Np2Co2In (space group P4/mbm)
functional: DFT-r2SCAN
calculated electronic band gap: 0.00 eV

EuTiO4H (space group #12)
functional: DFT-PBEsol
PBEsol band gap excluding f states (at the Hubbard-I valence): 3.3 eV

EuCsBr2Cl (space group #62)
functional: r²SCAN+rVV10
calculated density: 4.27 g/cm3
E_hull (compound itself excluded from the hull): 32 meV atom⁻¹
cohesive energy E_c: 3.85 eV per atom

Cd3K2RbSb3 (space group #187)
functional: HSEsol
calculated electronic band gap: 0.73 eV

Ni2Re2Ta5C3 (space group #139)
functional: DFT-r2SCAN
cell volume per atom: 12.8 Å³ per atom

VTi5Ge2B (space group #38)
functional: DFT-r2SCAN
calculated electronic band gap: 0.00 eV

KAg3Mn(CN)6 (space group P312)
functional: DFT-r2SCAN
calculated density: 2.93 g/cm3
E_hull (compound itself excluded from the hull): 296 meV atom⁻¹
cohesive energy E_c: 4.99 eV per atom

Mo2WSi6 (space group #21)
functional: DFT-r2SCAN
shear modulus: 165.8 GPa
Young's modulus: 400 GPa

cobalt(III) fluoride (CoF3) (space group #20)
functional: r²SCAN+U
calculated electronic band gap: 2.25 eV

lanthanum diphosphide (LaP2) (space group #62)
functional: DFT-r2SCAN
cell volume per atom: 22.7 Å³ per atom
measured: LaP2 (Cc): volume = 22.77 Å³/atom (diffraction)

FeCa2N2 (space group #12)
functional: DFT-r2SCAN
E_f: -0.90 eV per atom

Ni3VMg2Sb3 (space group #119)
functional: DFT-PBE
calculated density: 6.54 g/cm3
E_hull (compound itself excluded from the hull): 7 meV atom⁻¹
cohesive energy E_c: 3.76 eV per atom
density of states at the Fermi energy: 0.43 per eV per atom